Computed values

| compound | symmetry | system | experiment | method | remark | result |
|---|---|---|---|---|---|---|
| B3 aluminium arsenide | - | +1.6% biaxial strain in the (110) plane | unstrained AlAs (zincblende, F-43m): smallest direct gap 3.02 eV (300 K) | DFT (PBEsol) | - | calculated smallest direct gap 1.586 eV |
| tetragonal SnCdS2 | P4/mmm | - | - | PET-OMAD-S (machine-learned potential) | - | volume 22 Å³ per atom |
| orthorhombic Al2B2N3As | Amm2 | on the lattice of Al2B2N3P | - | DFT (PBE) | - | mean distance to the nearest neighbour 1.774 Å; mean distance from the As site to its 2 nearest neighbours 1.917 Å |
| tetragonal perovskite lead titanium oxide | - | -1.5% uniaxial strain along [110] | unstrained PbTiO3 (P4mm): electronic permittivity 6.25; unstrained PbTiO3 (tetragonal, P4mm): refractive index 2.75 (at 589 nm) | DFT (PBE) | - | lowest optical phonon at the zone centre (negative if imaginary) 92.63 cm⁻¹; mean electronic relative permittivity 6.124; long-wavelength refractive index (mean over directions) 2.475 |
| orthorhombic Ru3NiSi8 | Cmmm | - | - | PET-OMat-S (machine-learned potential) | without LO-TO splitting | highest zone-center phonon frequency 355 cm⁻¹ |
| Zr2TlC | P63/mmc | +3% biaxial strain in the (11-20) plane | unstrained Zr2TlC (Cr2AlC type (H-phase), P63/mmc): a = 3.36, c = 14.79 Å; unstrained Zr2TlC (M2AX (211 MAX phase), P63/mmc): density 9.17 g/cm³ (theoretical density from lattice parameters) | DFT (PBEsol) | - | lattice constant a 3.405 Å; lattice constant c 15.31 Å; density 8.808 g/cm³; mean distance to the nearest neighbour 2.525 Å; shortest distance from C to its first shell of neighbours 2.285 Å; longest distance from C to its first shell of neighbours 2.334 Å |
| rhombohedral Cd2BiCl | R3m | - | - | DFT (PBE) | doubtful | volume 37 Å³ per atom |
| trigonal VWSe2Te2 | P3m1 | - | - | SevenNet-0 (machine-learned potential) | doubtful: it includes the strain energy of another functional's geometry | formation energy -0.4 eV per atom |
| trigonal HgS (mercuric sulfide) | P3221 | - | band gap 2.0 eV | hybrid DFT (HSE06) | - | calculated smallest direct gap 2.830 eV |
| trigonal GePbCSn | P3m1 | +1.5% biaxial strain in the (0001) plane | - | RPBE | - | volume 27 Å³ per atom |
| ZrTiNb2N4 | R3m | +2% biaxial strain in the (0001) plane | - | MS2 | - | calculated band gap 0.0 eV |
| orthorhombic BaSrRu2O6 | Amm2 | +1% biaxial strain in the (010) plane | - | SevenNet-l3i5 (machine-learned potential) | - | volume 13 Å³ per atom |